DFT results

With PBE, we obtain for HfGeSi2O8 (Imm2) (1 + 1 superlattice) a calculated E_g of 2.86 eV.
With PBE, we obtain for AlInGaP2As (Pmm2) (2 + 2 superlattice) a calculated E_g of 1.06 eV.
Calculations on SbNbCS (Imm2) with LDA yield a calculated E_g of 0.00 eV.
With PBE+D3(BJ), we obtain for a two-dimensional structure of GaCBr (two layers, turned 180°, Br over Ga) a calculated E_g of 0.00 eV.
Calculations on AlInMnNi (P4mm) (1 + 1 superlattice) with PW91 yield a calculated E_g of 0.00 eV.
With r2SCAN, we obtain for ordered YTa0.5Nb0.5O4 (P-4m2) (1 + 1 superlattice) a calculated E_g of 2.28 eV.
Calculations on PdBr2 (C2/c) with GW (G0W0 from PBE) yield a calculated E_g of 1.64 eV.
Calculations on ZrNbC2 (P4/mmm) with TPSS yield a calculated E_g of 0.00 eV.
With GW (G0W0 from PBE), we obtain for ordered InGa0.5Al0.5O3 (R3) a calculated E_g of 3.43 eV.
With r2SCAN, we obtain for ordered In0.5Ga0.25Al0.25Sb (P-4m2) a calculated E_g of 0.43 eV.
With LDA, we obtain for ordered Zr2CSe0.5S0.5 (P-6m2) (1 + 1 superlattice) a calculated E_g of 0.00 eV.
Calculations on a sheet of WSSe (two layers, parallel, S over a hollow) with LDA yield a calculated E_g of 0.95 eV.
With GFN1-xTB (tight binding), we obtain for ordered W0.5Mo0.5Se2 (P-6m2) a calculated E_g of 1.10 eV. Experiment gives W0.5Mo0.5Se2 (monolayer, P63/mmc) an optical gap of 1.57 eV (monolayer, 300 K, photoluminescence).
Calculations on MgCdPbZnTe4 (Cm) (2 + 2 superlattice) with PBE yield a calculated E_g of 1.30 eV.
With GW (G0W0 from PBE), we obtain for AlBNAs (P3m1) a calculated E_g of 1.29 eV.
Calculations on ordered Ta0.5Nb0.5O2F (Pmmm) (3 + 3 superlattice) with B3LYP yield a calculated E_g of 2.91 eV.